Simulation summary

optB86b-vdW+SOC predicts that the (10-10) surface plane of TiFeP in #189 (d_slab = 5.1 Å) has a magnetic moment of 0.34 μB/atom.

SCAN gives ordered CuAl0.5Ga0.5SeTe in #5 (remark: doubtful: it includes the strain energy of another functional's geometry) a formation energy of -0.45 eV/atom.

PBEsol gives the (100) surface plane of ordered Cd0.4Hg0.6Te in #44 (d_slab = 6.9 Å) a calculated band gap of 1.04 eV.

r2SCAN predicts that the (11-20) surface of K3Na3Bi2 in P3m1 (14.1 Å film) has an ionization potential of 2.71 eV.

HSE06 predicts that neutral interstitial He (He_i) in KAgRuF6 in #149 (27 atoms/cell) has a net spin moment of the cell of 6 μB.

optPBE-vdW gives the (010) surface plane of Fe2P2O7 (ferrous pyrophosphate) in #12 (d_slab = 11.9 Å) a magnetic moment of 0.73 μB/atom.

PBEsol predicts that a neutral C antisite on the Ni site (C_Ni) in Y2NiCuC in #123 (30-atom simulation cell, with respect to the elemental phases) has a formation energy of 1.81 eV.

r2SCAN predicts that BaSrZrTaO6 in #216 has a formation energy of -3.35 eV/atom.

r2SCAN predicts that a Ta substitutional on Hf (Ta_Hf) in tetragonal strontium hafnate (25% Ta-doped) has a lattice constant a of 5.735 Å, a lattice constant c of 8.233 Å and a change in volume per atom of -1.016 %.

r2SCAN gives the (001) surface plane of PbTe2 in #58 (d_slab = 11.8 Å) a mean distance to the nearest neighbour of 2.891 Å, a distance between the film's outermost nuclei of 9.431 Å and a shortest distance between two atoms of 2.743 Å.

r2SCAN gives a Mo substitutional on Hf (Mo_Hf) in Hf2Co3NiSi4 in #115 (1-in-8 replacement) a density of states within about 0.4 eV of the Fermi level of 0.439 states/eV per atom, a spin polarisation near the Fermi level of 0.47 % and a largest spin moment on one atom of 0.852 μB.

PBEsol gives a neutral Cu vacancy in Ni5Cu4 in I4/mmm (27-atom cell) a density of states within about 0.4 eV of the Fermi level of 1.421 states/eV per atom, a spin polarisation near the Fermi level of -29.72 %, a net spin moment of the cell of 4.59 μB and a largest spin moment on one atom of 0.395 μB.

LDA predicts that Bi substituting for Zr (6-fold site) in Zr3AlC2 MAX phase in P63/mmc (1 in 18) has a density of states within about 0.4 eV of the Fermi level of 0.345 states/eV per atom.

r2SCAN gives Pd substituting for Pt in Ir2Pt in I4/mmm (1 in 9) a density of states within about 0.4 eV of the Fermi level of 1.156 states/eV per atom.

HSE06 predicts that Mo2Al in #164 has a calculated band gap of 0.00 eV.

HSE12s gives Pd2Au3Sn2 in #12 a density of states within about 0.2 eV of the Fermi level of 0.234 states/eV per atom.

r2SCAN predicts that the (10-11) surface plane of RhPt4 in #166 (d_slab = 9.5 Å) has a mean distance to the nearest neighbour of 2.677 Å, a distance between the film's outermost nuclei of 8.731 Å and a shortest distance between two atoms of 2.628 Å.

r2SCAN gives a (110)-oriented slab of TiRuRhZn (approximately 9 Å thick, with Ir on the outermost Rh sites) a calculated band gap of 0.00 eV.

LDA gives a Tl substitutional on Si (Tl_Si) in InSiTe3 in #162 (25% Tl-doped) (remark: doubtful) a net spin moment of the cell of 0.000 μB and a largest spin moment on one atom of 0.000 μB.

HSE06 gives the (110) surface plane of NbRh5In4 in #123 (d_slab = 8.6 Å) (remark: doubtful: it includes the strain energy of another functional's geometry) a surface energy of 1.48 J/m2.

HSE06 gives a Br substitutional on I (Br_I) in Cu2HgI4 (copper mercury iodide) in #111 (1-in-16 replacement) (remark: doubtful) a calculated widest gap near the Fermi level of 1.426 eV. In the lab, Cu2HgI4 (I-42m) shows a band gap of 1.96 eV (film, optical measurement).

LDA gives the (110) surface plane of ScTi4Rh5 in #123 (d_slab = 8.4 Å) a density of states within about 0.2 eV of the Fermi level of 0.810 states/eV per atom.

r2SCAN+SOC gives a neutral Sb vacancy in CuSbSe in Pnma (24-atom cell, from the pure elements) (remark: doubtful: it includes the strain energy of another functional's geometry) a formation energy of 1.16 eV.

r2SCAN gives CoAu2In2 in #156 a lattice constant a of 4.457 Å and a lattice constant c of 5.598 Å.